Calculated properties

CuHfSi2 in P4/nmm | r²SCAN | bulk elastic modulus: 143 GPa
La4SbTe7 in P-4m2, gap: HSE06, wavelength: 248, period: 100, width: 30, height: 150 | PBEsol, with independent particles | refractive index n of the film at 248 nm: 2.24 | k (film, λ = 248 nm): 2.53
delafossite CuScO2 in R-3m | r²SCAN | theoretical VBM–CBM gap: 2.47 eV [lab value: optical gap = 3.88 eV (3-layer polytype, powder, UV-vis absorption spectra)]
spinel GeNi2O4 | r²SCAN+U (remark: without scattering by spins) | a-axis lattice thermal conductivity κ_lat at 600 K (r2SCAN+U, phonon BTE): 16.27 W/m-K | lattice thermal conductivity along the b axis at 600 K (BTE, r2SCAN+U): 16.27 W/m-K | κph ∥ c (600 K, BTE, r2SCAN with Hubbard U): 16.27 W/m-K | largest principal value of the r2SCAN+U BTE lattice thermal conductivity tensor at 600 K: 16.27 W/m-K | directionally averaged isotopically pure lattice thermal conductivity κ_lat at 600 K from the Boltzmann transport equation with r²SCAN+U: 16.51 W/m-K
Bi2CdSr in I4/mmm | r²SCAN | atomic volume: 31.8 A^3/atom
Ho5Li3S8 in R-3m | r²SCAN | density: 5.71 g/cm3 | formation energy ΔEcp relative to the most competing phases: 6 meV atom⁻¹ | N(EF): 0.20 per eV per atom
AuMg2Pd3 in Cmmm, (151) face | r²SCAN | surface formation energy: 1.41 J/m²
BaO6SrWZn in F-43m | HSE06 | theoretical VBM–CBM gap: 4.59 eV [lab value: BaO6SrWZn (Fm-3m): band gap = 3.5 eV (powder, 295 K, diffuse reflectance)]